First-principles data

When Fe₃Ir₄Si (I4/mmm) is calculated with DFT (r2SCAN) (remark: not the ground state; doubtful: it relaxed to a cell whose proportions differ from the given one's by over 8%), the bulk elastic modulus is 251 GPa.
When VFePdNi (P2/m) is calculated with DFT (r2SCAN) (remark: doubtful), the bulk elastic modulus is 161 GPa.
When Cs₃Ag₃As₂ (R-3m) is calculated with MACE-MPA-0 (machine-learned potential), the bulk elastic modulus is 20 GPa.
When NaLaSn₂O₆ (P4/mmm) is calculated with MACE-MPA-0 (machine-learned potential), the bulk elastic modulus is 153 GPa.
When MnRh₅Ag₂ (I4/mmm) is calculated with MACE-MPA-0 (machine-learned potential) (remark: not the ground state), the bulk elastic modulus is 160 GPa.
When La₂GaTe (R-3m) is calculated with hybrid DFT (HSE06), the bulk elastic modulus is 53 GPa.
We ran AM05 on Nb₂CrMn (Fm-3m) and found that its bulk elastic modulus is 231 GPa.
When Ni₃Al (Cmmm) is calculated with hybrid DFT (HSE06), the bulk elastic modulus is 192 GPa. Experiment gives Ni3Al (Pm-3m) a bulk modulus of 165 GPa (powder, energy-dispersive XRD in diamond anvil cell).
We ran DFT (PBEsol) on MnSi (Pm-3m) and found that its bulk elastic modulus is 248 GPa. Measurements on MnSi (P213) find a bulk modulus of 167 GPa (X-ray diffraction in a diamond anvil cell).
When HfZrSeO₅ (Pm) is calculated with r2SCAN+D3(BJ), the bulk elastic modulus is 75 GPa.
We ran DFT (PBEsol) on Ruddlesden-Popper Ba2SnO4 (I4/mmm) and found that its bulk elastic modulus is 110 GPa.
When Nb2NiAs (P21/m) is calculated with DFT (r2SCAN), the bulk elastic modulus is 206 GPa.
When ScAuGa (P-6m2) is calculated with MACE-MPA-0 (machine-learned potential), the bulk elastic modulus is 95 GPa.
We ran PET-OMat-S (machine-learned potential) on ZrAg₃ (Pm-3m) and found that its bulk elastic modulus is 91 GPa.
We ran DFT (r2SCAN) on YAg5 (C2/m) (on the lattice of ScAg5) and found that its bulk elastic modulus is 121 GPa.
When Nb₂MoGe₂ (P4/mbm) is calculated with PET-OMAD-S (machine-learned potential), the bulk elastic modulus is 185 GPa.
We ran PET-OMAD-S (machine-learned potential) on Rb4HgP2 (R-3m) and found that its bulk elastic modulus is 16 GPa.
We ran DFT (r2SCAN) on Mg4PtCu3 (P4/mmm) and found that its bulk elastic modulus is 89 GPa.
When Fr₃RbCu₄ (Pmmm) is calculated with DFT (r2SCAN), the bulk elastic modulus is 9 GPa.
We ran PET-OMat-S+D3(BJ) (machine-learned potential) on AgAuS (P1) (P1 ordering, 62% unlike pairs) and found that its bulk elastic modulus is 42 GPa.
We ran DFT (r2SCAN) on Zr₃AlP (Cmcm) and found that its bulk elastic modulus is 114 GPa.
We ran rVV10 on CdGeTe (P3m1) and found that its bulk elastic modulus is 27 GPa.
When BaSrCdLaTe₄ (P2/m) is calculated with hybrid DFT (HSE06), the bulk elastic modulus is 33 GPa.
We ran SevenNet-0 (machine-learned potential) on Ba₂SrZr₂TiO₉ (P-3m1) and found that its bulk elastic modulus is 156 GPa.
When CaIn₂Pb (P4/mmm) is calculated with WC, the bulk elastic modulus is 42 GPa.
We ran EAM (force field) on Ag₅Cu₃ (I4mm) and found that its bulk elastic modulus is 115 GPa.
When Mg₃PtAg₂ (P4/mmm) is calculated with SevenNet-0 (machine-learned potential), the bulk elastic modulus is 74 GPa.
When Sn₂HgZnS₄ (Cm) is calculated with MACE-MPA-0 (machine-learned potential), the bulk elastic modulus is 41 GPa.
We ran DFT (PBEsol) on Pt2CuAl4 (I4/mmm) and found that its bulk elastic modulus is 129 GPa.
We ran rVV10 on C9H10As2 (P21) and found that its bulk elastic modulus is 10 GPa.
When Fe₃Co₃Pt₂ (Fmmm) is calculated with EAM (force field), the bulk elastic modulus is 178 GPa.
When SrLi₂S₂ (I4₁/amd) is calculated with SevenNet-0+D3(BJ) (machine-learned potential), the bulk elastic modulus is 43 GPa.